| Crystal | Symmetry | System | measured | Theory | Remark | Result |
|---|---|---|---|---|---|---|
| ordered Sc0.5Al0.5N(010) slab | C2/m, monoclinic | 7.6 Å film | - | GGA-PBEsol | - | ionization potential 3.86 eV |
| LaAlO3 (lanthanum aluminate) | Imma, orthorhombic | zinc dopant on an aluminum site, 1 in 8 | - | GGA-PBEsol | - | substitution energy E_sub 6.41 eV |
| diamond cubic Si | Fd-3m | (001) surface, 4.1 Å film, hydrogen-capped | - | GGA-PBEsol | - | ionization potential 5.58 eV |
| Hf3O8(010) slab | Cmmm, orthorhombic | 5.6 Å film | - | GGA-PBE | - | surface energy σ 0.70 J/m^2 |
| 3R-molybdenum disulfide | R3m, rhombohedral | sheet, 5 layers | MoS2 (2H monolayer, P63/mmc): ionisation energy 6.02 eV (monolayer, UPS) | rev-vdW-DF2 | doubtful | ionization potential 5.51 eV |
| Co2FeAl | Fm-3m | neutral Al vacancy, 32-atom cell | - | GGA-PBEsol | - | total spin magnetic moment of the cell 37.65 μB; max. atomic spin moment ms 2.717 μB |
| TlGaSeTe | P-3m1, trigonal | sheet, 2 layers | - | PBE+D3(BJ) | - | WF 4.56 eV |
| Ca2Ti2MnO8(110) slab | C2/m, monoclinic | 10.4 Å film | - | GGA-PBEsol | - | average distance from each atom to its closest neighbor 1.917 Å; separation of the film's two opposite outermost atomic planes 9.111 Å; smallest interatomic separation 1.728 Å |
| La4Mn3FeSi4 | I-42m, tetragonal | - | - | GGA-PBEsol | - | calculated density 6.280 g/cm3; average distance from each atom to its closest neighbor 2.569 Å; unit-cell parameter a 5.753 Å; lattice constant c 14.20 Å; average distance between Fe and its 4 nearest neighbours 2.326 Å; average distance between Mn and its 4 nearest neighbours 2.369 Å |
| Hf2GeSiO8 | I-4m2, tetragonal | tantalum dopant on a germanium site, 1 in 4 | - | GGA-PBEsol | - | unit-cell parameter a 6.643 Å; lattice constant c 6.173 Å; average distance from the impurity site to the 4 nearest atoms 1.876 Å; volume change per atom 1.413 % |
| CsKCd2Cl6 | Fm-3m, cubic | - | - | TPSS | doubtful: it includes the strain energy of another functional's geometry | mixing energy relative to CsCdCl3 and KCdCl3 in the Pm-3m structure 0.791 meV per atom |
| ordered Ge2.5Si0.5N4 | I-4, tetragonal | neutral oxygen interstitial, 28-atom cell, from the pure elements | - | GGA-PBEsol | - | formation energy 0.99 eV |